DFT results

At the GGA-PBEsol level, tetragonal AgCuMn2Sb2 in P-4m2 (+0.75% (001) biaxial strain) shows a theoretical electronic band gap of 0.00 eV.
According to GGA-PBE, tetragonal Ba2FeTaO6 in P4/mmm (magnetic moments reversed on every other (001) plane) has a density of states N(E) averaged over approximately E_F ± 0.4 eV of 0.185 states/eV per atom, a maximum spin magnetic moment on a single atom of 3.586 Bohr magnetons and a ΔE relative to the FM-initialized calculation of -10.15 meV per Fe atom.
At the MACE-MPA-0 (machine-learned potential) level, Hf3Ni2Si3 in Cmcm (+1% biaxial strain in the (001) plane) shows a volume per atom of 15.5 Å^3/atom. Experimentally, unstrained Hf3Ni2Si3 (Cmcm) has a volume of 15.35 Å³/atom (diffraction).
At the GGA-PBEsol level, CuAu-I-type PtMn (ε_[001] = +1%, uniaxial) (remark: doubtful: the run may have ended in a false, metastable or unconverged electronic or spin state) shows a length of lattice vector a of 2.732 Å, a c-axis length of 3.733 Å, a volumetric mass density of 14.90 g cm⁻³, a nearest-neighbor distance averaged over all atoms of 2.686 Å, a smallest first-neighbour distance of manganese of 2.686 Å and a longest Mn–neighbour distance in the first coordination sphere of 2.732 Å. When unstrained PtMn (L1_0, P4/mmm) is measured, a = 2.83, c = 3.665 Å (primitive tetragonal cell).
According to RPBE, rock-salt HfN in Fm-3m (ε_[001] = -2%, uniaxial) has a minimum optical phonon frequency ω_min at the Γ point (imaginary modes negative) of 468.5 1/cm.
According to PBE+U, orthorhombic CsScV2O7 in Pmc21 has an enthalpy of formation of -2.70 eV per atom.
According to GGA-PBE, SrCoNi4As3 in Cmcm has a length of lattice vector a of 3.730 Å, a b lattice parameter of 12.18 Å and a c-axis length of 12.01 Å.
At the r²SCAN level, tetragonal CrHfN2 in P4/mmm shows an elastic stiffness coefficient c12 of 135.9 GPa, an elastic stiffness coefficient c13 of 116.5 GPa, an elastic stiffness coefficient c33 of 530.0 GPa, an elastic stiffness coefficient c44 of 144.2 GPa, a maximum spin magnetic moment on a single atom of 3.056 Bohr magnetons and a ν (Hill average) of 0.221.
According to GGA-PBEsol, Ta3VO10 in Pm (+1.5% biaxial strain in the (001) plane) has a theoretical electronic band gap of 1.44 eV.
According to PBE+D3(BJ), monoclinic ScVAs2Br2 in Pm has a theoretical minimum direct band gap of 0.645 eV.
According to r²SCAN, tetragonal Ge2ZrTiO6 in P4/mmm (remark: doubtful: it includes the strain energy of another functional's geometry) has an enthalpy of formation of -2.14 eV per atom.
At the PET-OMat-S (machine-learned potential) level, monoclinic HfW2TiO8 in P2/m (-2.4% (001) biaxial strain) (remark: doubtful: it relaxed to a cell whose proportions differ from the given one's by over 8%) shows a volume per atom of 11.8 Å^3/atom.